Simulation summary

compound & symmetry & system & method & remark & result & lab value \\
\hline
ZnMg3SeTe3 & P3m1 & - & DFT-LDA & - & calculated energy gap 1.33 eV & - \\
CuW4Nb2Ta & R-3m & - & HSE12s & - & atomic volume 16.1 Å³ per atom & - \\
Cu4Ag2Al9 & C2/m & +0.75% uniaxial strain along [010] & r2SCAN meta-GGA & - & calculated energy gap 0.00 eV & - \\
Zn2Hg4S3Te3 & P3m1 & - & SOGGA & - & bulk modulus B0 54 GPa & - \\
Ag3P (trisilver phosphide) & Pm-3m & - & HSE06 hybrid DFT & - & CBM effective mass 0.29 mₑ & - \\
Ti3ZrSe6Te2 & P3m1 & - & r²SCAN+rVV10 & - & atomic volume 24.4 Å³ per atom & - \\
Co6Mn3CrNb2 & C2/m & - & HSE06 hybrid DFT & doubtful: it includes the strain energy of another functional's geometry & formation energy from the elements -0.09 eV per atom & - \\
CuCsF6 & R-3 & - & r2SCAN meta-GGA & doubtful & CBM effective mass 3.80 mₑ & - \\
Zn5IrZr & P4/mmm & - & HSE06 hybrid DFT & doubtful: it includes the strain energy of another functional's geometry & formation energy from the elements -0.31 eV per atom & - \\
Ga5In2Sb7 & R3m & - & DFT (PBEsol) & - & calculated energy gap 0.00 eV & - \\
C20H10Br8O4 & P-1 & - & r²SCAN+D3(BJ) & doubtful & CBM effective mass 2.16 mₑ & - \\
Al4NiFeRu2 & P4mm & - & HSEsol & - & atomic volume 12.6 Å³ per atom & - \\
SnAgFrCl2F4 & C2 & (001) biaxial strain, ε = -0.8% & DFT (PBEsol) & - & elastic strain energy 0.287 meV per atom; mean biaxial stress (tension positive) -0.251 GPa & - \\
MnS6F2 & C2/m & -2.4% biaxial strain in the (010) plane & PBEsol+DMFT & - & largest persistent d-electron local moment in the paramagnet 4.878 Bohr magnetons; largest instantaneous d-electron local moment 4.891 Bohr magnetons & - \\
InGaS3 & Cmc21 & - & r²SCAN+D3(BJ) & - & lattice parameter a 3.763 Å; length of lattice vector b 19.20 Å; unit cell dimension c 6.153 Å; ρ_calc 4.194 g/cm³; average distance from each atom to its closest neighbor 2.327 Å; shortest center-to-vertex distance in the In coordination polyhedron 2.543 Å & a = 3.811, b = 19.06, c = 6.194 Å (on the paper's own axes) \\
In5PSb4 & Cmmm & under an applied pressure of 3 GPa & HSE06 hybrid DFT & - & calculated energy gap 0.00 eV & - \\